Calculations on ordered In0.5Ga0.5As0.5Sb0.5 (11-20) [R3m] (6.6 Å thin film) with DFT (LDA) yield a computed smallest direct gap of 0.428 eV.
Calculations on the (11-20) surface of InGa2Sb2As [P3m1] (4.3 Å film) with DFT-PBE yield a computed smallest direct gap of 1.507 eV.
Calculations on ordered Cd0.5Hg0.5BeS2 (11-20) [P3m1] (5.6 Å thin film) with PBE0@PBE yield a computed smallest direct gap of 3.760 eV.
With SCAN, we obtain for a (001)-cut slab of GeO2 (~7 Å thick) a computed smallest direct gap of 0.840 eV.
With optB88-vdW, we obtain for the (010) surface of Cu2CdSnO4 [C2/m] (8.1 Å film) (remark: doubtful: the gap is so narrow that the bands may be crossed or inverted) a computed smallest direct gap of 0.056 eV.
Calculations on GeBi2SeTe3 [R3m] with hybrid DFT (HSE06) (remark: doubtful: the step to a band edge, which was taken from another method's bands, may not hold here) yield a computed smallest direct gap of 0.406 eV.
With hybrid DFT (HSE06), we obtain for the (111) surface of Ba2Si [Fm-3m] (4.6 Å film) a computed smallest direct gap of 1.196 eV.
With PBE+D3(BJ), we obtain for α-quartz SiO2 (0001) [P3_221] (7.3 Å thin film) a computed smallest direct gap of 3.691 eV. Experiment gives bulk SiO2 (P42/mnm) an optical gap of 8.75 eV (single crystal, 290 K, optical absorption threshold).
With hybrid DFT (HSE06), we obtain for β-Sn3N4 a computed smallest direct gap of 1.400 eV. In experiments on Sn3N4 (Fd-3m), the band gap is 1.6 eV (powder, soft X-ray absorption and emission spectroscopy).
With HSE06@PBE, we obtain for NaInS2 (11-20) [R-3m] (3.8 Å thin film) a computed smallest direct gap of 3.541 eV.
Calculations on GaAl4As5 [Cm] with HSE06@PBE yield a computed smallest direct gap of 2.404 eV.
Calculations on a sheet of beta-InSe [P63/mmc] (3 layers) with optB86b-vdW yield a computed smallest direct gap of 0.864 eV. Measurements on bulk InSe (P63/mmc) find a band gap of 1.27 eV (300 K, optical absorption).